Calculated properties

[PET-OMat-S (machine-learned potential)] Ge-III: mean atomic volume = 21.6 Å3/atom; vs experiment: volume = 20.45 Å³/atom (diffraction)
[DFT-r2SCAN] MgZnO2 (R3m), -4.5% uniaxial strain along [11-20]: mean atomic volume = 11.6 Å3/atom
[N12] Al3B2N4Sb (R3m): mean atomic volume = 10.5 Å3/atom
[WC] CoNi3Cu2Sn2 (Fmmm), at 3 GPa: mean atomic volume = 12.6 Å3/atom
[DFT-PBEsol] MgHg4S3Te2 (R3m): mean atomic volume = 28.5 Å3/atom
[DFT-r2SCAN] CsNO3 (Pmmn): mean atomic volume = 17.6 Å3/atom; vs experiment: CsNO3 (P31): volume = 17.70 Å³/atom (diffraction)
[DFT-r2SCAN] MgZn2SSe2 (Cmc21): mean atomic volume = 22.8 Å3/atom
[DFT-PBEsol] Cd4HgSeTe4 (I-4), -1.2% [110] uniaxial strain: mean atomic volume = 32.8 Å3/atom